Calculations on Mg2O5Zn3 [No. 44] (+1.2% biaxial strain in the (010) plane) with DFT-PBEsol yield a volume of 12.0 Å³/atom.

Calculations on eskolaite (Cr2O3) (+1% biaxial strain in the (0001) plane) with rigid-ion Morse (force field) yield a volume of 9.9 Å³/atom. In the lab, unstrained Cr2O3 (R-3c) shows a volume of 9.64 Å³/atom (298 K, diffraction).

With DFT-PBEsol, we obtain for In3LuO6 [No. 8] a volume of 13.4 Å³/atom.

Calculations on Si2Sn [No. 139] with PET-OMat-S (machine-learned potential) yield a volume of 19.8 Å³/atom.

Calculations on L10 AlTi (-2% uniaxial strain along [100]) with MACE-MPA-0 (machine-learned potential) yield a volume of 16.0 Å³/atom.

With DFT-PBEsol, we obtain for K2O4W [No. 12] (at 12 GPa) a volume of 14.2 Å³/atom. Experiment gives K2O4W (C2/m) at ambient pressure a volume of 18.36 Å³/atom (diffraction).

Calculations on rock salt NV with DFT-r2SCAN yield a volume of 8.7 Å³/atom. As measured, NV (Fm-3m) has a volume of 8.82 Å³/atom (293 K, diffraction).

Calculations on Ti2NbN3 [Immm] (+0.75% uniaxial strain along [100]) with DFT-PBE yield a volume of 10.0 Å³/atom.

Calculations on NbO5Ta [No. 10] (+0.5% biaxial strain in the (100) plane) with SevenNet-0 (machine-learned potential) yield a volume of 12.9 Å³/atom.

Calculations on orthorhombic KNbO3 with MACE-MPA-0 (machine-learned potential) yield a volume of 13.7 Å³/atom. In experiments on it, the volume is 12.94 Å³/atom (diffraction).

With DFT-PBE, we obtain for C5Nb4Ti4 [No. 8] (+3.6% biaxial strain in the (001) plane) a volume of 13.4 Å³/atom.

With PET-OMAD-S (machine-learned potential), we obtain for AgGaMgPt [No. 216] a volume of 15.8 Å³/atom.

Calculations on CdMgTe2 [No. 156] (-1.5% uniaxial strain along [11-20]) with DFT (LDA) yield a volume of 32.7 Å³/atom.

Calculations on LaLiO7V2 [No. 119] with PET-OMat-S (machine-learned potential) yield a volume of 12.2 Å³/atom.

Calculations on Al4GeHfO14Si2 [No. 8] with MACE-MPA-0 (machine-learned potential) yield a volume of 11.1 Å³/atom.

With DFT-PBEsol, we obtain for BaHf2O6Sr [No. 225] (-1.5% biaxial strain in the (001) plane) a volume of 13.8 Å³/atom.

With DFT-PBEsol, we obtain for Ba3S2Se [No. 187] a volume of 32.7 Å³/atom.

With PBE+D3(BJ), we obtain for MoNbS6W [No. 8] a volume of 17.5 Å³/atom.

With WC, we obtain for Sc2BiAlO6 [R3] (-1% uniaxial strain along [0001]) a volume of 11.9 Å³/atom.

Calculations on Ir2NiSi6 [I4/mmm] with PET-OMat-S (machine-learned potential) yield a volume of 14.8 Å³/atom.

Calculations on C7GeSi8 [No. 6] (-1.2% uniaxial strain along [001]) with PET-OMAD-S (machine-learned potential) yield a volume of 11.3 Å³/atom.

With PET-MAD-S 1.6+D3(BJ) (machine-learned potential), we obtain for InGa5SbAs5 [P3m1] a volume of 24.3 Å³/atom.

With PET-OMat-S (machine-learned potential), we obtain for NiPd2PtSi2 [No. 115] a volume of 15.0 Å³/atom.

With DFT-r2SCAN, we obtain for MgZn3S2Se2 [P3m1] a volume of 21.9 Å³/atom.

Calculations on CsCl-type AlRu with revPBE yield a volume of 13.7 Å³/atom. Measurements on it find a volume of 13.39 Å³/atom (diffraction).

With DFT-r2SCAN, we obtain for As2MoP2W [No. 8] (+2% biaxial strain in the (100) plane) a volume of 16.4 Å³/atom.

With PET-OMat-S (machine-learned potential), we obtain for BCGa3Pt3 [No. 38] a volume of 15.6 Å³/atom.

With DFT-PBE, we obtain for 2H-GaSb a volume of 29.9 Å³/atom.

With SevenNet-0 (machine-learned potential), we obtain for InAlN2 [P3m1] a volume of 13.2 Å³/atom.

With DFT-PBE, we obtain for Heusler CuRh2Sn [No. 225] a volume of 15.0 Å³/atom. When it is measured, the volume is 14.51 Å³/atom (diffraction).

Calculations on KO6ScSn2 [No. 123] with MACE-MPA-0+D3(BJ) (machine-learned potential) yield a volume of 12.9 Å³/atom.

With DFT-PBEsol, we obtain for MoSi8TiZr2 [No. 38] a volume of 15.1 Å³/atom.